zinc-blende InSb (F-43m), on the r2SCAN+rVV10 structure by RPA => formation energy -0.2 eV/atom [observed: formation enthalpy = -30.5 kJ/mol (298.15 K)]
O'3-NaNiO2 (C2/m) by rVV10 => net magnetization 0.2 μB per atom
orthorhombic CuGeO₃ by r2SCANh => spin moment at the Cu site 0.74 μB
chalcopyrite CdSnAs₂ (I-42d) by BLYP => cell volume per atom 31 Å³/atom
PtS (P42/mmc) by r2SCAN => theoretical band-gap energy 0.8 eV [observed: optical gap = 1.4 eV (at an unstated temperature, by diffuse reflectance)]
AlVTe₂O₈ (P2₁/c), at the r2SCAN+rVV10 geometry by DD-RSH-CAM with spin-orbit coupling => theoretical band-gap energy 5.1 eV [observed: band gap = 2.9 eV (UV-vis diffuse reflectance)]
Tl6SeI4 (P4/mnc), on the r2SCAN+rVV10 structure by HSE06 => theoretical band-gap energy 1.9 eV [observed: band gap = 1.86 eV (single crystal, indirect)]
WOCl₄ (I4) by r2SCAN+D4 => theoretical band-gap energy 2.1 eV